DFT results

## rhombohedral diantimony tritelluride, point defect Se<sub>Te</sub> (3-fold site), 1 in 21
r2SCAN+D3(BJ) results
cell length a: 4.268 Å
average distance from the dopant site to its 3 nearest neighbors: 2.812 Å
relative change in mean atomic volume: -0.799 %

## NaCrSe<sub>2</sub> [R-3m, #166], point defect Sb<sub>Se</sub>, 1 in 14
r2SCAN meta-GGA results
cell length a: 3.763 Å
length of lattice vector c: 20.64 Å
average distance from the dopant site to its 3 nearest neighbors: 2.709 Å
relative change in mean atomic volume: 1.857 %

## LaIn<sub>3</sub> [Pm-3m, #221]
DFT (PBE) results
cell length a: 4.796 Å
experimental value: a = 4.739 Å

## In<sub>2</sub>Ga<sub>4</sub>P<sub>3</sub>Sb<sub>3</sub> [Pmm2, #25]
DFT (PBEsol) results
cell length a: 4.149 Å
lattice parameter b: 12.74 Å
length of lattice vector c: 5.843 Å

## Al<sub>3</sub>B<sub>4</sub>N<sub>6</sub>P [Imm2, #44], point defect C<sub>N</sub> (site 4 of 6), 8.33% C
DFT (PBE) results
cell length a: 2.787 Å
lattice parameter b: 2.932 Å
length of lattice vector c: 30.07 Å
average distance from the dopant site to its 4 nearest neighbors: 1.656 Å
relative change in mean atomic volume: 2.022 %

## θ-aluminum(III) oxide [C2/m, #12], point defect Ge<sub>Al</sub> (4-fold site), 25% Ge
DFT (PBE) results
cell length a: 12.23 Å
lattice parameter b: 2.937 Å
length of lattice vector c: 5.974 Å
average distance from the dopant site to its 4 nearest neighbors: 1.919 Å
relative change in mean atomic volume: 6.677 %

## zirconium(III) nitride (ZrN) [P6<sub>3</sub>/mmc, #194]
r2SCAN meta-GGA results
cell length a: 3.187 Å
length of lattice vector c: 5.488 Å

## ordered CdS<sub>0.6</sub>Se<sub>0.4</sub> [R3m, #160], point defect Cl<sub>S</sub> (site 1 of 3), 16.7% Cl
DFT (PBEsol) results
cell length a: 4.215 Å
length of lattice vector c: 52.26 Å
average distance from the dopant site to its 4 nearest neighbors: 2.756 Å
relative change in mean atomic volume: 2.572 %

## CaPbMo<sub>2</sub>O<sub>8</sub> [I-4, #82], point defect Cl<sub>O</sub> (site 1 of 2), 6.25% Cl
r2SCAN meta-GGA results
cell length a: 5.436 Å
length of lattice vector c: 11.95 Å
average distance from the impurity site to its closest neighbour: 2.407 Å
relative change in mean atomic volume: 5.072 %

## NbReS<sub>3</sub>Te [P3m1, #156], point defect Bi<sub>Te</sub>, 1 in 4
PBE+D3(BJ) results
cell length a: 3.286 Å
length of lattice vector c: 12.13 Å
average distance from the dopant site to its 3 nearest neighbors: 2.927 Å
relative change in mean atomic volume: 0.839 %

## Ti3MoCo2 [Fmm2]
DFT (PBE) results
cell length a: 4.952 Å
lattice parameter b: 8.594 Å
length of lattice vector c: 8.107 Å
mass per unit volume: 6.882 g/cm3
average distance from each atom to its closest neighbor: 2.515 Å
minimum distance between any two atoms: 2.476 Å

## thallium bismuth disulfide (TlBiS<sub>2</sub>) [R-3m, #166]
DFT (PBEsol) results
cell length a: 4.085 Å
length of lattice vector c: 21.70 Å
experimental value: a = 4.15 Å (rhombohedral)